| Compound | Symmetry | Case | Theory | Remark | Result | experiment |
|---|---|---|---|---|---|---|
| SrCd2N2 | #164 | - | TPSSh | doubtful: the k-mesh, or the interpolation on it, may be too coarse | theoretical E_g (direct) 0.245 eV | - |
| ZrNbMo4 | #164 | using the WNbMo4 cell parameters | r2SCAN meta-GGA | - | theoretical band-gap energy 0.0 eV | - |
| Sr2SnSiGe | #6 | - | PBEsol+D3 | - | ΔE_f -0.6 eV per atom | - |
| ZnMoO4 | I41/a | at 12 GPa | DFT (PBEsol) | - | average volume per atom 10 Å^3/atom | ZnMoO4 (P-1) at ambient pressure: volume = 14.27 Å³/atom (diffraction) |
| SiC | #187 | uniaxial ε_[0001] = -3%, ε_⊥ = 0 | DFT-LDA | doubtful: the k-points may have missed a band edge, or a crossing of bands | theoretical band-gap energy 1.3 eV | unstrained SiC (4H, P63mc): band gap = 3.3 eV (approximate) |
| Zr5Co | #123 | using the Ti5Co cell parameters | HSE06 hybrid DFT | without LO-TO splitting | highest-frequency Γ mode without LO–TO splitting 296 1/cm | - |
| LaHf2NbO8 | #82 | - | HSE06 hybrid DFT | - | theoretical E_g (direct) 5.153 eV | - |
| AgSn2 | #225 | - | PBEsol+D3(BJ) | doubtful | density of states within about 0.2 eV of the Fermi energy 0.497 states/eV per atom; avg. Fermi velocity v_F 10.64 10⁵ m/s | - |